Computed values

Compound & Space group & Case & Theory & Remark & Result & lab value \\
\hline
monoclinic GaIn$_3$P$_2$Sb$_2$ & Cm, monoclinic & - & LAK & - & calculated E$_g$ (direct) 0.235 eV & - \\
monoclinic AgAuPd$_4$Sn$_4$ & Pm, monoclinic & - & PBEsol & - & atomic volume 19.1 A^3/atom & - \\
Ga6P4SbAs & C222 & - & HSE06 & - & ΔE$_f$ -0.43 eV per atom & - \\
monoclinic Au$_3$CuRe & C2/c, monoclinic & - & r2SCAN & doubtful & ΔE$_f$ 0.45 eV per atom & - \\
CaGe4O9 & C2 & - & PBEsol & - & calculated E$_g$ (direct) 3.228 eV & - \\
rhombohedral S$_2$SeY$_2$ & R$\bar{3}$m, rhombohedral & - & r²SCAN+D3(BJ) & - & electron effective mass 0.86 m₀ & - \\
HfS$_6$Sn$_2$ & - & ultrathin sheet & rSCAN & doubtful: it includes the strain energy of another functional's geometry & ΔE$_f$ -0.90 eV per atom & - \\
trigonal C$_4$TaTi$_2$V$_3$ & P$\bar{3}$m1, trigonal & - & mBEEF & - & atomic volume 11.5 A^3/atom & - \\
MnAu2Ag6 & P-1 & - & PBEsol & - & d$_{max}$ from Au to its first coordination shell 2.946 Å & - \\
cubic CoTi & Pm$\bar{3}$m, cubic & - & HSE12s & doubtful & calculated energy gap 0.00 eV & band gap = 0 eV (a metal, no gap) \\
CsMg3CdAs3 & Pmm2 & - & r²SCAN+D3(BJ) & - & hole effective mass (harmonic mean over directions) 1.294 m₀ & - \\
C15 NbCr2 & Fd-3m & at 1.5 GPa & r2SCAN & - & atomic volume 13.6 A^3/atom & NbCr2 (Fd-3m) at ambient pressure: volume = 14.13 Å³/atom (diffraction) \\
tetragonal In$_5$Pd & P4/mmm, tetragonal & uniaxially strained by -1.5% along [110] & r2SCAN & - & mean density of states in a window of roughly ±0.2 eV centred on E$_F$ 0.361 states/eV per atom; energy difference ΔE with respect to the unstrained lattice 0.838 meV per atom; σ$_{uniaxial}$ (tensile > 0) -0.720 GPa & - \\
Sr2ScInTe4 & P2/m & - & PBEsol & - & incompressibility 38 GPa & - \\
cubic CoCuIrTi & F$\bar{4}$3m, cubic & - & r²SCAN+SOC & doubtful & mean density of states in a window of roughly ±0.2 eV centred on E$_F$ 1.096 states/eV per atom; maximum local spin moment 1.871 μ_B; highest atom-resolved orbital moment m$_L$ in absolute value 0.085 μ_B & - \\
tetragonal ordered MnAl$_{0.5}$Ga$_{0.5}$ & P4/mmm, tetragonal & - & PBEsol & - & orbital moment m$_{orb}$ of the most strongly magnetic element 0.025 μ_B & - \\